Crystal & Symmetry & System & Theory & Remark & Highest-frequency Γ mode without LO–TO splitting [1/cm] & experiment \\
\hline
NiCu & Pm$\bar{3}$m, #221 & - & LDA & without LO-TO splitting & 284 & - \\
Rb5AuO2Te & P4/mmm & on the lattice of Rb5AgO2Te & GGA-PBEsol & without LO-TO splitting & 577 & - \\
Pd$_{7}$Li & Fm$\bar{3}$m, #225 & on the lattice of Pd7Ni & MACE-MPA-0 (machine-learned potential) & without LO-TO splitting & 295 & - \\
CaLaPd$_{2}$As$_{2}$ & P$\bar{3}$m1, #164 & - & GGA-PBEsol & without LO-TO splitting & 229 & - \\
Pb$_{2}$CdSnTe$_{4}$ & R$\bar{3}$m, #166 & - & r²SCAN & without LO-TO splitting & 130 & - \\
Y$_{2}$In$_{2}$Se$_{5}$S & Cm, #8 & -4.5% uniaxial strain along [001], other dimensions held & rVV10 & without LO-TO splitting & 283 & - \\
Ag$_{2}$Ga$_{2}$S$_{3}$Te & C2, #5 & +1.5% biaxial strain in the (010) plane, other dimensions held & PET-OMat-S (machine-learned potential) & without LO-TO splitting & 301 & - \\
BeAu$_{2}$SiTe$_{4}$ & I$\bar{4}$, #82 & - & PET-OMat-S (machine-learned potential) & without LO-TO splitting & 417 & - \\
B$_{2}$PSb & R3m, #160 & at 4 GPa & GGA-PBEsol & without LO-TO splitting & 793 & - \\
Au$_{3}$Zn & P4/mmm, #123 & - & LDA & without LO-TO splitting & 210 & - \\
AgAl$_{3}$As$_{2}$Te$_{2}$ & P$\bar{4}$m2, #115 & +1.6% biaxial strain in the (100) plane, other dimensions held & r²SCAN & without LO-TO splitting & 367 & - \\
Li$_{5}$PS & P4/mmm, #123 & -0.8% uniaxial strain along [001] & r²SCAN+D3(BJ)-ATM & without LO-TO splitting & 505 & - \\
Sr$_{2}$CdO$_{3}$ & I4/mmm, #139 & - & SevenNet-l3i5+D3(BJ) (machine-learned potential) & without LO-TO splitting & 448 & - \\
CsCuSe & Cmcm, #63 & +2.4% uniaxial strain along [100], other dimensions held & PBE0+SOC & without LO-TO splitting & 325 & - \\
Hg$_{2}$SnSiAs$_{4}$ & I$\bar{4}$, #82 & - & PET-OMAD-S (machine-learned potential) & without LO-TO splitting & 356 & - \\
Ge$_{2}$STe$_{3}$ & Cm, #8 & +0.8% biaxial strain in the (001) plane & r²SCAN+D3(BJ) & doubtful: a label or description may not fit the structure that was computed; without LO-TO splitting & 381 & - \\
antiperovskite Co$_{4}$N & - & +3% biaxial strain in the (111) plane & r²SCAN & without LO-TO splitting & 626 & - \\
Ba3V2O8 & R-3m & at 4 GPa & GGA-PBEsol & without LO-TO splitting & 876 & - \\
Ca3S2Te & P-3m1 & -0.75% biaxial strain in the (0001) plane & r²SCAN & without LO-TO splitting & 299 & - \\
AlZn$_{3}$ & R$\bar{3}$m, #166 & -3% biaxial strain in the (0001) plane & HSE & doubtful: it relaxed to a cell whose proportions differ from the given one's by over 8%; without LO-TO splitting & 263 & - \\
HgCd3S2Se2 & R3m & - & HSE & without LO-TO splitting & 283 & - \\
Nb$_{3}$CrC$_{4}$ & Pm$\bar{3}$m, #221 & +2% biaxial strain in the (001) plane & r²SCAN & without LO-TO splitting & 617 & - \\
Hf$_{2}$Al & P$\bar{6}$2m, #189 & - & SOGGA & without LO-TO splitting & 328 & - \\
Ba$_{2}$AlNbO$_{6}$ & Fm$\bar{3}$m, #225 & - & optPBE-vdW & without LO-TO splitting & 732 & - \\
LaAuAs & P63/mmc & - & r²SCAN & without LO-TO splitting & 190 & - \\
NaLiCuPS4 & I-4 & +1.6% biaxial strain in the (001) plane, other dimensions held & r²SCAN+D3(BJ) & without LO-TO splitting & 521 & - \\
CrAl$_{3}$ & I4/mmm, #139 & - & HISS & not the ground state; doubtful; without LO-TO splitting & 326 & - \\
AgInAt$_{4}$ & I$\bar{4}$, #82 & - & LDA & without LO-TO splitting & 156 & - \\
YMn2GeSi & I4mm & - & HSE12s & doubtful; without LO-TO splitting & 373 & - \\
alpha-AgGaO$_{2}$ & R$\bar{3}$m, #166 & -2% uniaxial strain along [0001] & GGA-PBEsol & without LO-TO splitting & 680 & unstrained AgGaO2 (3-layer polytype, R-3m): highest zone-centre phonon = 674 cm⁻¹ (powder, Raman) \\
Hg$_{2}$Zn$_{3}$S$_{2}$Te$_{3}$ & Imm2, #44 & - & Stillinger-Weber (force field) & without LO-TO splitting & 415 & - \\
Pd4S & P-421c & +3.6% uniaxial strain along [100], other dimensions held & GGA-PBEsol & without LO-TO splitting & 307 & - \\